{"formula": "BaO₆Ta₂", "sg": "P3̄1m", "case": "under biaxial strain of +0.8% in the (0001) plane", "xc": "BLYP", "mean atomic volume [Å3/atom]": 16.4}
{"formula": "scheelite-type O₄VY", "case": "under biaxial strain of -1% in the (100) plane", "observed": "unstrained O4VY (I41/amd): volume = 13.28 Å³/atom (diffraction)", "xc": "PBEsol", "mean atomic volume [Å3/atom]": 11.5}
{"formula": "AlVO4", "sg": "F-43m", "xc": "PBEsol", "mean atomic volume [Å3/atom]": 21.1}
{"formula": "OSr", "sg": "P6₃/mmc", "case": "starting from the wurtzite structure", "observed": "OSr (Fm-3m): volume = 17.01 Å³/atom (diffraction)", "xc": "WC", "mean atomic volume [Å3/atom]": 20.0}
{"formula": "Na3AuO", "sg": "Pm-3m", "xc": "LDA", "mean atomic volume [Å3/atom]": 17.6}
{"formula": "BeCu₂GeSe₂Te₂", "sg": "C2", "xc": "PBEsol", "mean atomic volume [Å3/atom]": 22.4}
{"formula": "PW", "sg": "I4₁md", "observed": "PW (Pnma): volume = 14.39 Å³/atom (diffraction)", "xc": "PBEsol", "mean atomic volume [Å3/atom]": 14.3}
{"formula": "Cl₆NiPd", "sg": "R3̄", "xc": "PBE0", "remark": "not the ground state", "mean atomic volume [Å3/atom]": 20.8}
{"formula": "GaHf₄P", "sg": "I422", "xc": "WC", "mean atomic volume [Å3/atom]": 18.3}
{"formula": "Cd₅MgSr", "sg": "I4̄m2", "xc": "r2SCAN+D4", "mean atomic volume [Å3/atom]": 23.4}
{"formula": "AgAl₂CuTe₄", "sg": "I4̄", "case": "under biaxial strain of +2% in the (100) plane", "xc": "PET-OMAD-S (machine-learned potential)", "mean atomic volume [Å3/atom]": 28.8}
{"formula": "AuBiOS", "sg": "Cmme", "xc": "LDA", "mean atomic volume [Å3/atom]": 17.6}
{"formula": "D022 TaNi3", "sg": "I4/mmm", "observed": "volume = 12.26 Å³/atom (diffraction)", "xc": "r2SCAN", "mean atomic volume [Å3/atom]": 12.0}
{"formula": "half-Heusler GePtTi", "case": "under biaxial strain of +1.6% in the (001) plane", "xc": "r2SCAN", "mean atomic volume [Å3/atom]": 17.8}
{"formula": "V4AuCuC2", "sg": "P-6m2", "xc": "PET-MAD-S 1.6 (machine-learned potential)", "mean atomic volume [Å3/atom]": 11.7}
{"formula": "Cd₂Cs₂K₂SeTe₃", "sg": "C2", "xc": "PBEsol", "mean atomic volume [Å3/atom]": 37.6}
{"formula": "Ca₄Cl₅Sb", "sg": "Immm", "xc": "BLYP", "mean atomic volume [Å3/atom]": 30.4}
{"formula": "PtTe₄Ti", "sg": "P3̄m1", "xc": "optB88-vdW", "mean atomic volume [Å3/atom]": 28.2}
{"formula": "Fr6O2IBr", "sg": "P-6m2", "xc": "PBEsol", "mean atomic volume [Å3/atom]": 39.9}
{"formula": "CuNi₄Sc", "sg": "F4̄3m", "case": "at p = 6 GPa", "xc": "mBEEF", "mean atomic volume [Å3/atom]": 11.8}
{"formula": "zinc-blende MgSe", "sg": "F-43m", "case": "at 0.5 GPa", "xc": "PET-OMAD-S (machine-learned potential)", "mean atomic volume [Å3/atom]": 25.9}
{"formula": "Zr4CN", "sg": "Cmmm", "case": "+1% biaxial strain in the (010) plane", "xc": "TPSS", "mean atomic volume [Å3/atom]": 16.8}
{"formula": "Be₂CdS₂Se", "sg": "Imm2", "xc": "r2SCAN", "mean atomic volume [Å3/atom]": 18.3}
{"formula": "AlBP₂", "sg": "R3m", "xc": "r2SCANh", "mean atomic volume [Å3/atom]": 15.9}
{"formula": "AsBiY₂", "sg": "P4/nmm", "xc": "r2SCAN+SOC", "mean atomic volume [Å3/atom]": 32.3}
{"formula": "Br₂Cs", "sg": "C2/m", "xc": "r2SCAN+SOC", "mean atomic volume [Å3/atom]": 46.9}
{"formula": "BaHfN₂", "sg": "P4/nmm", "xc": "PBEsol", "mean atomic volume [Å3/atom]": 17.5}
{"formula": "chalcopyrite CuInSe₂", "case": "uniaxially strained by -1.6% along [110]", "observed": "unstrained CuInSe2 (I-42d): volume = 24.30 Å³/atom (293 K, diffraction)", "xc": "r2SCAN", "mean atomic volume [Å3/atom]": 24.4}
{"formula": "MgIn2Te4", "sg": "P-42m", "xc": "LDA", "mean atomic volume [Å3/atom]": 33.2}
{"formula": "BaF₆Sn", "sg": "Fm3̄m", "case": "under biaxial strain of -0.8% in the (001) plane", "xc": "PBEsol+D3", "mean atomic volume [Å3/atom]": 23.2}
{"formula": "ZrAu2Al", "sg": "Fm-3m", "xc": "HSE06", "mean atomic volume [Å3/atom]": 18.0}
{"formula": "GaIn₂SeTe₂", "sg": "P3̄m1", "xc": "SevenNet-0 (machine-learned potential)", "mean atomic volume [Å3/atom]": 28.2}